cubic rubidium nickel fluoride (No. 221), neutral point defect Rb_i, simulation box of 30 atoms by r²SCANh (remark: doubtful: the run may have ended in a false, metastable or unconverged electronic or spin state) -> calculated largest energy gap near the Fermi level 3.921 eV, calculated occupied-unoccupied gap 0.000 eV, total spin moment m_s of the cell 0.000 μB, maximum atom-resolved spin moment 1.744 μB
Cu2Ti3O8 (C2/m), neutral Ti vacancy (site 2 of 2), 26-atom cell by HSE06 (remark: not the ground state) -> calculated largest energy gap near the Fermi level 1.180 eV, calculated occupied-unoccupied gap 0.845 eV, total spin moment m_s of the cell 4 μB, maximum atom-resolved spin moment 0.973 μB
BaB2GeO6 (R-3), Ga substituting for Ge, 1 in 7 by HISS -> calculated largest energy gap near the Fermi level 6.499 eV, calculated occupied-unoccupied gap 0.252 eV, total spin moment m_s of the cell 1 μB, maximum atom-resolved spin moment 0.098 μB
Ag6SiSO8 (I41/amd), Au substituting for Ag (4-fold site), 1 in 12 by HSE06 -> calculated largest energy gap near the Fermi level 1.013 eV, calculated occupied-unoccupied gap 0.687 eV
Mn2Cl2BrI (No. 8), neutral point defect Mn_i, simulation box of 24 atoms by HSE06 -> calculated largest energy gap near the Fermi level 1.713 eV, calculated occupied-unoccupied gap 0.000 eV, total spin moment m_s of the cell 5 μB, maximum atom-resolved spin moment 4.572 μB
In2Ga4Te3S3, point defect I_Te (next to 3 Ga) in a sheet, substitution level 1/9 by HSE06 -> calculated largest energy gap near the Fermi level 2.009 eV, calculated occupied-unoccupied gap 0.000 eV
Ga2AlAs3 (No. 146), point defect Zn_Al (site 2 of 2), substitution level 1/4 by r²SCAN+D3(BJ)-ATM -> calculated largest energy gap near the Fermi level 1.066 eV, calculated occupied-unoccupied gap 0.000 eV
Cd8Se3Te5 (No. 8) by r²SCAN+rVV10 -> calculated largest energy gap near the Fermi level 0.941 eV, calculated occupied-unoccupied gap 0.941 eV
Li3NbO4 (Pmn21) by HSE06 -> calculated largest energy gap near the Fermi level 7.123 eV, calculated occupied-unoccupied gap 7.123 eV
Cd3PI3 (Pm), Ag substituting for Cd (site 2 of 3), 1 in 12 by r2SCAN -> calculated largest energy gap near the Fermi level 1.417 eV, calculated occupied-unoccupied gap 0.320 eV
WMoS3Te (No. 160) by DD-RSH-CAM -> calculated largest energy gap near the Fermi level 0.783 eV, calculated occupied-unoccupied gap 0.783 eV
spinel CuInSnS4 (No. 74), point defect Zn_In, substitution level 1/4 by PBEsol -> calculated largest energy gap near the Fermi level 0.478 eV, calculated occupied-unoccupied gap 0.000 eV; vs experiment: undoped CuInSnS4 (alloy, Fd-3m): band gap = 1.52 eV (UV-vis-NIR spectroscopy)